Simulation summary

We ran rVV10 on MgGeO3 [No. 11] and found that its mean atomic volume is 12.4 Å^3/atom. In experiments on MgGeO3 (C2/c), the volume is 10.88 Å³/atom (293 K, diffraction).

When ScAgFr2Br2Cl4 [No. 139] is calculated with HISS, the calculated minimum vertical band gap is 5.316 eV.